Compound; Symmetry; System; Method; Remark; Result; experiment
SeOF2; P21/m; at 3 GPa; r2SCAN+D3(BJ); -; calculated band gap 4.08 eV; -
ordered LiGa0.5Al0.5O2; I-4; -; r²SCAN; -; lowest optical phonon at the zone centre (negative if imaginary) 257.0 cm⁻¹; -
Ga2GeTe; I-42d; at p = 4 GPa; PET-OMat-S (machine-learned potential); without LO-TO splitting; top optical phonon 299 cm⁻¹; -
Ca2S3O3; C2; -; r²SCAN; -; "hole mass (harmonic mean over directions) 0.813 m_e; highest zone-centre vibration of the computed cell 803.7 cm⁻¹"; -
Gd2Si2O7; C2/m; at 5 GPa; PBEsol+SOC; -; "largest spin moment on one atom 6.739 μB; largest orbital moment on one atom, in size 0.015 μB"; -
MgCN2; Pnma; at p = 3 GPa; r²SCAN; -; "lowest optical phonon at the zone centre (negative if imaginary) 115.3 cm⁻¹; mean lattice thermal conductivity at 300 K 17.74 W/(m K); mean lattice thermal conductivity at 300 K with a single isotope of each element 18.41 W/(m K)"; -
Al2Sc2Zr; I4/mmm; -; GGA-PBEsol; without LO-TO splitting; top optical phonon 296 cm⁻¹; -
ordered Al0.8Ga0.2Sb0.8As0.2; Imm2; -; PET-MAD-S 1.6 (machine-learned potential); -; "shear modulus (Hill average) 30.26 GPa; Young's modulus (Hill average) 76.38 GPa; Poisson's ratio (Hill average) 0.262; Vickers hardness (empirical estimate) 4.570 GPa; longitudinal speed of sound in a polycrystal 4.627 km/s; transverse speed of sound in a polycrystal 2.627 km/s"; -
TiRuAuSn; I-4m2; -; OFR2; -; volume 16.3 Å³ per atom; -
CsCl-type RuSi; -; sheared by +3.38% between the [110] and [001] axes; HISS; -; calculated band gap 0.00 eV; unstrained RuSi (P213): band gap = 0.31 eV (activated resistivity)
HfTaCSb; P-6m2; -; r2SCAN+D3(BJ)-ATM+SOC; -; energy of formation -0.65 eV per atom; -
Sc2O2S; P-3m1; -; vdW-DF-cx; -; mean electron mass 0.80 electron masses; -
Ti2ZrVGe2; P-4m2; -; TPSS; -; density of states within about 0.2 eV of the Fermi level 0.902 states/eV per atom; -
Ba2ErBiO6; Fm-3m; -; sX-LDA; doubtful: the run may have ended in a false, metastable or unconverged electronic or spin state; largest spin moment on one atom 3.651 μB; -
GaP; P42/mnm; -; TASK; -; calculated band gap 1.97 eV; GaP (F-43m): band gap = 2.2 eV (p-type)
ordered Mg0.2Zn0.8S0.6Te0.4; R3m; -; GGA-PBEsol; -; energy of formation -0.64 eV per atom; -
A-type Y2O3; P-3m1; uniaxially strained by +0.75% along [1-100]; GGA-PBEsol; -; "lowest optical phonon at the zone centre (negative if imaginary) 139.9 cm⁻¹; mean lattice thermal conductivity at 300 K 5.779 W/(m K); lattice thermal conductivity across the c axis at 300 K 5.776 W/(m K); lattice thermal conductivity along the c axis at 300 K 5.784 W/(m K); mean lattice thermal conductivity at 300 K with a single isotope of each element 5.781 W/(m K)"; "Y2O3 (Ia-3): thermal conductivity = 13.4 W/(m K) (single crystal, undoped); unstrained Y2O3 (Ia-3): thermal conductivity = 14 W/(m K) (293 K); unstrained Y2O3 (bixbyite, Ia-3): thermal conductivity = 13 W/(m K) (300 K)"
scheelite-type SrMoO4; I41/a; -; PET-MAD-S 1.6 (machine-learned potential); -; volume 14.6 Å³ per atom; volume = 14.71 Å³/atom (diffraction)
HfTiPd; P4/nmm; on the lattice of HfTiCu; MACE-MPA-0 (machine-learned potential); -; lowest optical phonon at the zone centre (negative if imaginary) 70.94 cm⁻¹; -
Zr2Mo2C3; R-3m; -; r2SCAN+rVV10; -; energy of formation -0.65 eV per atom; -
Hf2S; P6_3/mmc; -2.4% (10-10) biaxial strain; r²SCAN; -; lowest optical phonon at the zone centre (negative if imaginary) 81.84 cm⁻¹; -
LiSr2CuO4; P4/mmm; -; r2SCAN+rVV10; -; volume 12.9 Å³ per atom; -
SnZnSe2; P6_3mc; -; optB88-vdW; -; calculated smallest direct gap 0.914 eV; -
alpha-Pt2Si; -; sheared by +1.8% between the [110] and [001] axes; HSE; without LO-TO splitting; top optical phonon 340 cm⁻¹; -